Computed values

| crystal | symmetry | case | method | remark | result | experiment |
|---|---|---|---|---|---|---|
| MoZrSe4 | P-6m2 | -1% biaxial strain in the (0001) plane | DFT (LDA) | - | strain energy per atom 2.581 meV per atom; ⟨σ_∥⟩ (tension positive) -1.976 GPa | - |
| Al₂HgBa₂O₆ | R3̄m | at the lattice parameters of Ba₂HgGa₂O₆ | HSE06@PBE | - | computed E_g^dir 2.518 eV | - |
| L12 AgPt₃ | - | biaxially strained by +0.5% in the (110) plane | EAM (force field) | - | cell volume per atom 15.1 Å^3/atom | unstrained AgPt3 (Pm-3m): volume 14.83 Å³/atom (diffraction) |
| Cs2TlVF6 | R-3m | - | PBE+U | - | net magnetization 0.20 μB/atom | - |
| ZnHgPI | Pmm2 | +2% (001) biaxial strain, out-of-plane dimension fixed | PET-OMAD-S (machine-learned potential) | - | strain energy per atom 6.841 meV per atom; ⟨σ_∥⟩ (tension positive) 1.869 GPa | - |
| Pb2ZrTiO6 | P4mm | - | B3LYP | - | computed E_g^dir 4.598 eV | - |
| MoWGeSi₃ | P4mm | - | SevenNet-l3i5 (machine-learned potential) | - | formation energy -0.32 eV per atom | - |
| ScZnTlC2 | P-4m2 | - | DFT-PBE | - | cell volume per atom 17.4 Å^3/atom | - |
| Al₃CuNi | P3m1 | applied [11̄00]–[0001] shear of +2.4% | DFT-PBE | - | computed bandgap energy 0.00 eV | - |
| CdGeTi2O6 | R3 | - | DFT-PBE | - | D_calc 4.986 g/cm3; average nearest-neighbor distance ⟨d_NN⟩ 1.967 Å; cell parameter a 5.171 Å; c 16.26 Å; average nearest-neighbor distance at the 6-coordinate Cd site 2.422 Å | - |
| polar orthorhombic zirconium dioxide | - | biaxially strained by -2% in the (001) plane | DFT-r2SCAN | - | cell volume per atom 11.1 Å^3/atom | unstrained ZrO2 (Pca21): volume 11.28 Å³/atom (diffraction) |
| AlMnVC | P3m1 | P3m1 ordering, 33% unlike pairs | DFT-r2SCAN | - | net magnetization 0.70 μB/atom | - |
| NiAs-type chromium antimonide | - | -1% uniaxial strain parallel to [112̄0] | DFT-r2SCAN | - | near-Fermi-level density of states (DOS, window half-width ≈ 0.2 eV) 0.425 states/eV per atom; Fermi velocity averaged over the Fermi surface 4.975 10⁵ m/s; spin polarization P close to the Fermi level 72.12 %; maximum site-projected spin moment 3.337 μB | unstrained CrSb (hexagonal, P63/mmc): ordered moment 2.7 μB (for Cr, neutron diffraction) |
| titanium mononitride | - | - | DFT-PBE | - | near-Fermi-level density of states (DOS, window half-width ≈ 0.2 eV) 0.406 states/eV per atom; Fermi velocity averaged over the Fermi surface 7.273 10⁵ m/s | - |
| vacancy-ordered double perovskite rubidium hexabromostannate | - | biaxially strained by +1% in the (110) plane | DFT-PBE | - | computed E_g^dir 1.316 eV | - |
| ZrPtS4 | - | sheet | DFT-PBE | - | conduction band minimum below the vacuum level 5.27 eV | - |
| Ga2NP | Cm | - | DFT-PBEsol | - | cell parameter a 12.91 Å; lattice constant b 3.518 Å; c 6.081 Å; D_calc 4.981 g/cm3; average nearest-neighbor distance ⟨d_NN⟩ 2.072 Å; angle between the a and c axes of the conventional cell 117.0 ° | - |
| Cr3SnN | R-3m | - | CHGNet 0.3.0 (machine-learned potential) | - | cell volume per atom 12.1 Å^3/atom | - |
| InRuZrMg | P4mm | +3% uniaxial strain parallel to [110] | DFT-PBEsol | - | ⟨ε_⊥⟩ -1.098 % | - |
| cuprite copper(I) oxide | - | - | GW (G₀W₀@LDA) | - | computed bandgap energy 1.30 eV | band gap 2.17 eV (0 K) |
| MoTiN₂ | P4/mmm | - | MACE-MPA-0 (machine-learned potential) | - | formation energy -0.98 eV per atom | - |
| Sr2CrMoO8 | I-4m2 | - | MACE-MPA-0 (machine-learned potential) | - | modulus of rigidity (Hill average) 18.31 GPa; aggregate Young's modulus Y (VRH) 49.40 GPa; C11 98.08 GPa; C12 17.16 GPa; C13 34.46 GPa; C33 133.0 GPa | - |
| CdZn3S4 | P3m1 | - | DFT-PBEsol | - | cell volume per atom 20.6 Å^3/atom | - |
| In₂Ag₉Au | Cmmm | +0.8% uniaxial strain parallel to [100] | DFT-r2SCAN | - | cell volume per atom 18.1 Å^3/atom | - |
| FeRu | Cmmm | - | DFT (LDA) | - | net magnetization 1.49 μB/atom | - |
| scheelite-type silver pertechnetate | - | - | DFT-PBEsol | - | orientationally averaged effective hole mass (harmonic average) 2.053 m_e | - |
| niobium diselenide | - | two-dimensional crystal | DFT-r2SCAN | - | near-Fermi-level density of states (DOS, window half-width ≈ 0.2 eV) 0.664 states/eV per atom | - |
| GaInSc₄N₆ | Cm | - | DFT-PBEsol | doubtful | orientationally averaged effective hole mass (harmonic average) 0.656 m_e | - |
| indium(III) nitride | - | - | DFT-PBEsol | doubtful | modulus of rigidity (Hill average) 52.63 GPa; aggregate Young's modulus Y (VRH) 139.9 GPa; C11 213.0 GPa; C12 109.7 GPa; C13 89.37 GPa; C33 223.3 GPa | C12 104 GPa (298 K); InN (P63mc): C11 225 GPa (film, grazing-incidence inelastic x-ray scattering), C13 108 GPa (film, grazing-incidence inelastic x-ray scattering), C33 265 GPa (film, grazing-incidence inelastic x-ray scattering) |
| TeSO₆ | R3̄ | at 1.5 GPa | DFT-PBEsol | - | cell volume per atom 9.5 Å^3/atom | - |
| ZnCuS₂ | P4̄m2 | - | DFT-PBE | - | near-Fermi-level density of states (DOS, window half-width ≈ 0.2 eV) 0.679 states/eV per atom; Fermi velocity averaged over the Fermi surface 3.233 10⁵ m/s | - |
| Al₃Ni₂Co | P2/m | - | LAK | doubtful: it includes the strain energy of another functional's geometry | energy relative to the P21/m ordering 3.987 meV per atom | - |